| compound | space group | case | method | remark | result | measured |
|---|---|---|---|---|---|---|
| tetragonal Bi4F2OSr8 | I4/mmm | Se replacing Bi (14-fold site), 1-in-8 replacement | HSE06 hybrid DFT | - | computed largest Eg near the Fermi energy 1.325 eV; computed energy of the lowest unoccupied state relative to the highest occupied state 0.000 eV | - |
| chalcopyrite CuInS2 | - | Sb replacing Cu, 1-in-8 replacement | HSE06 hybrid DFT | - | computed largest Eg near the Fermi energy 0.990 eV; computed energy of the lowest unoccupied state relative to the highest occupied state 0.990 eV | undoped CuInS2 (chalcopyrite, I-42d): band gap 1.53 eV (300 K) |
| fergusonite YNbO4 | C2/c | Bi substituting for Y, 1 in 4 | vdW-DF-cx | - | computed largest Eg near the Fermi energy 3.111 eV; computed energy of the lowest unoccupied state relative to the highest occupied state 3.111 eV | undoped YNbO4 (monoclinic fergusonite, C2/c): band gap 4.56 eV (powder, 300 K, diffuse reflectance) |
| demicheleite-(Cl) (BiClS) | - | Mg replacing Bi, Mg doping level: 25% | HSE06+D3(BJ) | - | computed largest Eg near the Fermi energy 1.371 eV; computed energy of the lowest unoccupied state relative to the highest occupied state 0.711 eV; net spin magnetization integrated over the cell 1 μ_B; largest on-site spin moment 0.425 μ_B | undoped BiClS (SbSI type, Pnma): band gap 1.89 eV |
| orthorhombic Cs2MnSe2 | Ibam | P replacing Se, 1-in-12 replacement | r2SCAN meta-GGA | not the ground state | computed largest Eg near the Fermi energy 1.227 eV; computed energy of the lowest unoccupied state relative to the highest occupied state 0.337 eV | - |
| double perovskite AlNbO6Sr2 | - | Fe replacing Nb, 1-in-4 replacement | HSE06 hybrid DFT | doubtful | computed largest Eg near the Fermi energy 1.827 eV | - |
| rhombohedral Sb2Se2Te | R3m | Ga replacing Sb (next to 6 Se), 1-in-14 replacement | r2SCAN0 | - | computed largest Eg near the Fermi energy 1.460 eV; computed energy of the lowest unoccupied state relative to the highest occupied state 1.460 eV | - |
| monoclinic HfS3 | P2_1/m | vanadium replacing Hf, 1-in-8 replacement | r2SCAN+D3(BJ)-ATM | - | computed largest Eg near the Fermi energy 1.291 eV; computed energy of the lowest unoccupied state relative to the highest occupied state 1.291 eV | undoped HfS3 (ZrSe3 type, P21/m): optical gap 1.95 eV (diffuse reflectance spectroscopy) |
| orthorhombic BiCu2K4Sb | Amm2 | - | HSE06 hybrid DFT | - | computed largest Eg near the Fermi energy 1.411 eV; computed energy of the lowest unoccupied state relative to the highest occupied state 1.411 eV | - |
| rhombohedral Cd2InO6Sb | R3 | - | HSE06 hybrid DFT | - | computed largest Eg near the Fermi energy 2.403 eV; computed energy of the lowest unoccupied state relative to the highest occupied state 2.403 eV | - |
| triclinic B5Br2Cu10In5Se18 | P1 | intermediate defect pair | DFT-LDA | - | computed largest Eg near the Fermi energy 0.524 eV; computed energy of the lowest unoccupied state relative to the highest occupied state 0.524 eV | - |
| monoclinic Al3As8Ga2In3 | Cm | - | HSE06 hybrid DFT | - | computed largest Eg near the Fermi energy 1.002 eV; computed energy of the lowest unoccupied state relative to the highest occupied state 1.002 eV | - |
| trigonal AlInN3Sc | P3m1 | neutral Sc-on-Al antisite defect (site 2 of 2), 36 atoms/cell | DFT (PBEsol) | - | computed largest Eg near the Fermi energy 1.050 eV; computed energy of the lowest unoccupied state relative to the highest occupied state 1.050 eV | - |
| monoclinic Ga4In2P5Sb | Cm | - | HSE06 hybrid DFT | - | computed largest Eg near the Fermi energy 1.257 eV; computed energy of the lowest unoccupied state relative to the highest occupied state 1.257 eV | - |
| monoclinic Al6AsNSb4 | C2 | - | HSE06 hybrid DFT | - | computed largest Eg near the Fermi energy 0.339 eV; computed energy of the lowest unoccupied state relative to the highest occupied state 0.339 eV | - |
| InRhF6 | R-3 | Ir substituting for Rh, 1 in 4 | HSE06 hybrid DFT | - | computed largest Eg near the Fermi energy 3.070 eV; computed energy of the lowest unoccupied state relative to the highest occupied state 3.070 eV | - |
| trigonal O2SrZn | P3_121 | neutral O-site vacancy, 36 atoms/cell | DD-RSH-CAM | - | computed largest Eg near the Fermi energy 3.843 eV; computed energy of the lowest unoccupied state relative to the highest occupied state 3.843 eV | O2SrZn (Pnma): band gap 3.95 eV (nanostructure, optical absorption edge) |
| wolframite NiO4W | - | Al replacing Ni, 1-in-4 replacement | HSE06 hybrid DFT | not the ground state | computed largest Eg near the Fermi energy 3.042 eV; computed energy of the lowest unoccupied state relative to the highest occupied state 0.000 eV; net spin magnetization integrated over the cell 5 μ_B; largest on-site spin moment 1.693 μ_B | undoped NiO4W (wolframite, P2/c): band gap 2.97 eV |
| Ba3MgTaNbO9 | P3m1 | neutral Nb interstitial, 30-atom cell | evGW@r2SCAN | - | computed largest Eg near the Fermi energy 1.851 eV; computed energy of the lowest unoccupied state relative to the highest occupied state 1.388 eV | - |
| MgZnSe2 | Pmn21 | - | TASK | - | computed largest Eg near the Fermi energy 3.698 eV; computed energy of the lowest unoccupied state relative to the highest occupied state 3.698 eV | - |
| wadsleyite (Mg2O4Si) | - | Cd replacing Si, 1-in-8 replacement | HSE06 hybrid DFT | - | computed largest Eg near the Fermi energy 3.473 eV; computed energy of the lowest unoccupied state relative to the highest occupied state 2.036 eV; net spin magnetization integrated over the cell 2 μ_B; largest on-site spin moment 0.489 μ_B | undoped Mg2O4Si (forsterite, Pnma): optical gap 7.5 eV (single crystal, onset of absorption, possibly excitonic, band gap may be higher, optical transmission) |
| monoclinic Ag4Ge2HgS7 | Cc | Cd replacing Ag (site 2 of 4), 1-in-8 replacement | r2SCAN meta-GGA | - | computed largest Eg near the Fermi energy 0.827 eV; computed energy of the lowest unoccupied state relative to the highest occupied state 0.000 eV | - |
| triclinic S7Se4Sn2TeW4 | P1 | two widely spaced dopants | B1WC | doubtful: the cells may differ in a second way, such as a distortion that only some of them made, so their differences needn't come from the stated change | computed largest Eg near the Fermi energy 0.968 eV; computed energy of the lowest unoccupied state relative to the highest occupied state 0.968 eV | - |
| PtN2 | Pa-3 | Hf substituting for Pt, 1 in 8 | N12 | - | computed largest Eg near the Fermi energy 0.636 eV; computed energy of the lowest unoccupied state relative to the highest occupied state 0.636 eV | - |
| NaCaYF6 | P3 | neutral F vacancy (next to 1 Ca, 8 F, 1 Na and 2 Y), 27-atom cell | HSE06 hybrid DFT | - | computed largest Eg near the Fermi energy 6.509 eV; computed energy of the lowest unoccupied state relative to the highest occupied state 1.762 eV; net spin magnetization integrated over the cell 1 μ_B; largest on-site spin moment 0.159 μ_B | - |
| Cu2HgSiS4 | Pmn21 | - | GW (G0W0 from r2SCAN) | - | computed largest Eg near the Fermi energy 0.997 eV; computed energy of the lowest unoccupied state relative to the highest occupied state 0.997 eV | - |
| monoclinic AlN2Sc | P2/m | neutral Al-site vacancy (site 1 of 2), 48 atoms/cell | HSE06 hybrid DFT | - | computed largest Eg near the Fermi energy 2.006 eV; computed energy of the lowest unoccupied state relative to the highest occupied state 0.000 eV | - |
| Sr3Sc2Cu2O5Se2 | I4/mmm | Sb substituting for Se, 1 in 4 | HSE06 hybrid DFT | - | computed largest Eg near the Fermi energy 2.110 eV; computed energy of the lowest unoccupied state relative to the highest occupied state 0.000 eV | undoped Sr3Sc2Cu2O5Se2 (I4/mmm): band gap 2.9 eV |
| rhombohedral I6LaNaTl2 | R3 | Zn replacing Na, 1-in-4 replacement | HISS | - | computed largest Eg near the Fermi energy 1.722 eV; computed energy of the lowest unoccupied state relative to the highest occupied state 1.379 eV; net spin magnetization integrated over the cell 1 μ_B; largest on-site spin moment 0.318 μ_B | - |
| monoclinic Al2In3PSb4 | Cm | Ga replacing In (site 2 of 3), 1-in-9 replacement | DFT (PBEsol) | - | computed largest Eg near the Fermi energy 0.214 eV; computed energy of the lowest unoccupied state relative to the highest occupied state 0.214 eV | - |
| Ga6AlN7 | R3m | Ge substituting for Ga (site 5 of 6), 5.56% Ge | DFT (PBEsol) | - | computed largest Eg near the Fermi energy 1.532 eV; computed energy of the lowest unoccupied state relative to the highest occupied state 0.000 eV | - |
| dolomite-type B2MnO6Sn | - | neutral Sn-on-Mn antisite defect, 40 atoms/cell | HSE06 hybrid DFT | - | computed largest Eg near the Fermi energy 3.270 eV; computed energy of the lowest unoccupied state relative to the highest occupied state 3.270 eV; net spin magnetization integrated over the cell 15 μ_B; largest on-site spin moment 4.488 μ_B | - |